First-principles data

compound	space group	system	functional	remark	result	lab value
rock-salt PbSe	Fm-3m	As substituting for Se, 1 in 16	DFT (PBE)	-	theoretical largest E_g near the Fermi energy 0.246 eV; theoretical ε(lowest unoccupied) − ε(highest occupied) 0.000 eV	undoped PbSe (NaCl type, Fm-3m): band gap = 0.26 eV (at L)
trigonal Cd₆S₅Te	#156	V_Cd× defect (site 3 of 6), 36-site supercell	DFT (PBEsol)	doubtful: the moment doesn't fit the electron count, so bands are partly filled on this k-mesh	theoretical largest E_g near the Fermi energy 0.430 eV; theoretical ε(lowest unoccupied) − ε(highest occupied) 0.000 eV	-
cubic ordered Cs₀.₂₅Rb₀.₇₅H	#221	K_Cs defect, 1 of 4 replaced	HSE06@PBE	-	theoretical largest E_g near the Fermi energy 3.526 eV; theoretical ε(lowest unoccupied) − ε(highest occupied) 3.526 eV	-
CuPt-ordered In₀.₅Al₀.₅P	-	Si_Al defect, 1 of 7 replaced	HSE03	doubtful: the k-mesh, or the interpolation on it, may be too coarse	theoretical largest E_g near the Fermi energy 1.696 eV; net spin magnetisation per cell 0.000 μ_B; largest on-site spin moment 0.000 μ_B	In0.5Al0.5P (zincblende random alloy, F-43m): smallest direct gap = 2.6 eV (film, low-temperature optical absorption)
B2NP	R3m	neutral B vacancy (next to 3 N and 1 P), 28-atom cell	GFN1-xTB (tight binding)	-	theoretical largest E_g near the Fermi energy 1.142 eV; theoretical ε(lowest unoccupied) − ε(highest occupied) 0.000 eV	-
SiGeO4	Cmmm	under -2.25% of biaxial strain in the (001) plane ({001} on the underlying tetragonal axes)	HSE06@PBE	-	theoretical largest E_g near the Fermi energy 5.413 eV; theoretical ε(lowest unoccupied) − ε(highest occupied) 5.413 eV	-
orthorhombic AlIn₃NP₃	#38	V_In× defect (next to 1 N), 32-site supercell	hybrid DFT (HSE06)	-	theoretical largest E_g near the Fermi energy 0.219 eV; theoretical ε(lowest unoccupied) − ε(highest occupied) 0.219 eV; net spin magnetisation per cell 1 μ_B; largest on-site spin moment 0.551 μ_B	-
BiSbTe₃	-	Sn_Bi defect in a sheet, 1 of 4 replaced	DFT (PBEsol)	doubtful: the moment doesn't fit the electron count, so bands are partly filled on this k-mesh	theoretical largest E_g near the Fermi energy 0.514 eV; theoretical ε(lowest unoccupied) − ε(highest occupied) 0.000 eV	-
trigonal ZnSiN₂	#156	Siᵢ× defect, biaxial ε_∥ = -0.75%, (0001) plane in the ordered lattice's basis, cell size 36 atoms	revPBE+D3(BJ)	-	theoretical largest E_g near the Fermi energy 0.705 eV; theoretical ε(lowest unoccupied) − ε(highest occupied) 0.705 eV	-
trigonal ordered Sn₀.₂Si₀.₈C	#156	V_Si× defect (site 2 of 4), 40-site supercell	SCAN	-	theoretical largest E_g near the Fermi energy 0.597 eV; theoretical ε(lowest unoccupied) − ε(highest occupied) 0.096 eV	-
HfGeO4	I41/a	-	DFT (PBE)	-	theoretical largest E_g near the Fermi energy 4.105 eV; theoretical ε(lowest unoccupied) − ε(highest occupied) 4.105 eV	-
monoclinic Cd₂SiMoO₇	#8	V_O× defect (site 4 of 5), 33-site supercell	HSE06@PBE	-	theoretical largest E_g near the Fermi energy 2.126 eV; theoretical ε(lowest unoccupied) − ε(highest occupied) 1.872 eV	-